{"compound": "PtMoTi2Si4", "space_group": "Pm", "method": "PET-OMAD-S (machine-learned potential)", "bulk elastic modulus [GPa]": 164}
{"compound": "SnZnMgO4", "space_group": "Pmma", "method": "MACE-MPA-0 (machine-learned potential)", "bulk elastic modulus [GPa]": 135}
{"compound": "2H-indium arsenide", "method": "GFN1-xTB (tight binding)", "bulk elastic modulus [GPa]": 53, "measured": "InAs (4-coordinated, F-43m): bulk modulus = 59.2 GPa"}
{"compound": "InGaAlSb3", "space_group": "P3m1", "method": "DFT-PBE", "bulk elastic modulus [GPa]": 43}
{"compound": "wurtzite SiGe", "space_group": "P63mc", "method": "GFN1-xTB (tight binding)", "bulk elastic modulus [GPa]": 76}
{"compound": "SnGeSSe", "space_group": "P3m1", "method": "DFT-PBEsol", "bulk elastic modulus [GPa]": 29}
{"compound": "Hf2SrBaO6", "space_group": "Fm-3m", "method": "DFT-PBEsol", "bulk elastic modulus [GPa]": 175}
{"compound": "SnMgSTe", "space_group": "P4/mmm", "method": "MACE-MPA-0 (machine-learned potential)", "bulk elastic modulus [GPa]": 46}
{"compound": "diamond cubic Si", "space_group": "Fd-3m", "system": "at 3 GPa", "method": "CHGNet 0.3.0 (machine-learned potential)", "bulk elastic modulus [GPa]": 125, "measured": "Si (Fd-3m) at ambient pressure: bulk modulus = 99 GPa (experimental reference value)"}
{"compound": "L12 lanthanum tristannide", "space_group": "Pm-3m", "method": "DFT-r2SCAN", "bulk elastic modulus [GPa]": 59, "measured": "bulk modulus = 51.5 GPa (295 K, from elastic constants of the neutron phonon dispersion)"}
{"compound": "indium phosphide", "space_group": "R-3m", "method": "DFT-PBE", "bulk elastic modulus [GPa]": 52, "measured": "InP (cubic, F-43m): bulk modulus = 71 GPa"}
{"compound": "AlGaPSb", "space_group": "Pmm2", "method": "PET-MAD-S 1.6 (machine-learned potential)", "bulk elastic modulus [GPa]": 63}